How well do first-principles methods describe Ce2Te4O11Cl2 (P-1)?

Volume: calculated: r2SCAN 19.06 Å³/atom | measured: 18.24 Å³/atom (100 K, diffraction)